DFT results

| Compound | Symmetry | System | measured | Method | Volume [Å³ per atom] |
|---|---|---|---|---|---|
| Ge2 Si2 Ti1 W1 | F222 | - | - | PET-MAD-S 1.6 (machine-learned potential) | 14 |
| As2 Ga1 In5 Sb4 | C2 | +4.5% biaxial strain in the (001) plane | - | r²SCAN+rVV10 | 33 |
| thortveitite (Sc2Si2O7) | - | - | volume 11.47 Å³/atom (diffraction) | optB86b-vdW | 12 |
| Rh2 Ru1 Ti3 | P4/mmm | - | - | PET-OMat-S (machine-learned potential) | 15 |